Calculated properties

r2SCAN predicts that MgGa2SiN4 in Pmn21 has a volume of 11.0 Å³ per atom. r2SCAN gives tetragonal AgGaGeS4 in I-4 (non-spin-polarized) a volume of 22.7 Å³ per atom. r2SCAN+rVV10 gives rhombohedral TeF6 in R-3 a volume of 13.7 Å³ per atom. r2SCAN predicts that monoclinic Mn3Ga4 in C2/m has a volume of 15.5 Å³ per atom. r2SCAN predicts that orthorhombic Cr3AlB4 in Pmmm has a volume of 8.7 Å³ per atom. When it is measured, the volume is 8.83 Å³/atom (diffraction). r2SCAN predicts that orthorhombic Cr2IrB2 in Pnnm has a volume of 9.9 Å³ per atom. r2SCAN gives monoclinic FeAl2Si2 in C2/m a volume of 13.9 Å³ per atom. r2SCAN gives orthorhombic HfPdGa2 in Cmcm a volume of 16.4 Å³ per atom. r2SCAN predicts that trigonal NaLiZnS2 in P3m1 has a volume of 18.2 Å³ per atom. r2SCAN predicts that orthorhombic Sr3OTe2 in Pnma has a volume of 31.6 Å³ per atom. r2SCAN gives PbY2O2 in I4/mmm a volume of 20.6 Å³ per atom. r2SCAN predicts that cubic Co2TiSi in Fm-3m has a volume of 11.7 Å³ per atom. r2SCAN+rVV10 gives hexagonal ordered Rb0.5K0.5S in P-62m a volume of 31.9 Å³ per atom. r2SCAN gives tetragonal BaCu4S4 in I4/m a volume of 18.8 Å³ per atom. r2SCAN gives tetragonal HfNi4P2 in P42/mnm a volume of 11.9 Å³ per atom. r2SCAN gives tetragonal Ag3SbS4 in I-42m a volume of 24.2 Å³ per atom. r2SCAN gives tetragonal BaLaF5 in P4/nmm a volume of 15.5 Å³ per atom. r2SCAN gives tetragonal ScTi2Co3 in P4/mmm (non-spin-polarized) a volume of 13.6 Å³ per atom. r2SCAN predicts that rhombohedral Sr3In(BO3)3 in R-3 has a volume of 12.3 Å³ per atom. r2SCAN gives orthorhombic NiOsO4 in Cmmm a volume of 10.2 Å³ per atom. r2SCAN gives Na2CeO3 in C2/c a volume of 14.2 Å³ per atom. r2SCAN+rVV10 predicts that tetragonal CdBeS2 in I-42d has a volume of 18.8 Å³ per atom. r2SCAN predicts that Tm2O3 in Ia-3 has a volume of 14.0 Å³ per atom. As measured, it has a volume of 14.43 Å³/atom (diffraction). r2SCAN gives rhombohedral Co3Ga3Ge in R-3m a volume of 12.9 Å³ per atom. r2SCAN predicts that monoclinic MoP4 in C2/c has a volume of 16.3 Å³ per atom. r2SCANh predicts that tetragonal SrMn2As2 in I4/mmm has a volume of 22.4 Å³ per atom. r2SCAN gives Na6Be8O11 in P-1 a volume of 10.3 Å³ per atom. When it is measured, the volume is 10.64 Å³/atom (diffraction). r2SCAN predicts that cubic Mn7Co in Im-3m has a volume of 13.9 Å³ per atom. r2SCAN+U gives orthorhombic K2MnO4 in Pnma a volume of 16.3 Å³ per atom. Measurements on it find a volume of 16.65 Å³/atom (diffraction). r2SCAN predicts that orthorhombic Rb3OCl in Pnma has a volume of 29.6 Å³ per atom. r2SCAN gives sillenite Bi12GeO20 a volume of 16.0 Å³ per atom. Experiment gives it a volume of 15.82 Å³/atom (diffraction). r2SCAN+U gives distorted infinite-layer CaFeO2 a volume of 12.8 Å³ per atom. Experimentally, CaFeO2 (P4/mmm) has a volume of 12.69 Å³/atom (diffraction).